First-principles data

PdAu2F5 (space group C2/m, no. 12) | SevenNet-l3i5 (machine-learned potential) (remark: doubtful: it relaxed to a cell whose proportions differ from the given one's by over 8%) | volume: 18.6 Å³ per atom
MgIn2S4 (space group R-3m, no. 166) | r2SCAN+rVV10 | volume: 23.6 Å³ per atom [experiment: MgIn2S4 (Fd-3m): volume 21.80 Å³/atom (diffraction)]
MoRu2Ni (space group P4/mmm) | BEEF-vdW | volume: 13.6 Å³ per atom
BaVCoP2 (space group I-4m2, no. 119) | DFT-PBEsol | volume: 18.3 Å³ per atom
RbCuWO4 (space group I-4), +1.5% biaxial strain in the (001) plane | CHGNet 0.3.0 (machine-learned potential) | volume: 21.0 Å³ per atom
Sr3Ga2Cu2O5Se2 (space group I4/mmm, no. 139), -0.5% uniaxial strain along [100] | DFT-PBEsol | volume: 14.7 Å³ per atom
Ti2VNi3 (space group R-3m, no. 166), +2% uniaxial strain along [1-100] | DFT-r2SCAN | volume: 13.0 Å³ per atom
Rb2LiAsF6 (space group Fm-3m), -2.4% uniaxial strain along [001] | DFT-r2SCAN | volume: 14.5 Å³ per atom
Pd3Al (space group Pm-3m, no. 221) | MEAM (force field) | volume: 14.0 Å³ per atom
V2Cr2Al5 (space group Immm, no. 71) | DFT-PBEsol | volume: 13.8 Å³ per atom
Sr2ScAuO6 (space group Fm-3m), at 6 GPa | SCAN | volume: 12.5 Å³ per atom
NbPd7 (space group Fm-3m), at 3 GPa | optB86b-vdW | volume: 14.9 Å³ per atom
MoCoSi (space group F-43m, no. 216) | DFT (LDA) | volume: 13.5 Å³ per atom
HfSiO4 (space group I41/amd, no. 141), -0.5% biaxial strain in the (001) plane | DFT-PBEsol | volume: 10.7 Å³ per atom [experiment: unstrained HfSiO4 (I41/amd): volume 10.73 Å³/atom (diffraction)]
K2PtF6 (space group P-3m1, no. 164) | DFT (LDA) | volume: 13.2 Å³ per atom [experiment: volume 14.81 Å³/atom (diffraction)]
BiGaCl6 (space group R-3, no. 148) | DFT-HSE06 | volume: 25.5 Å³ per atom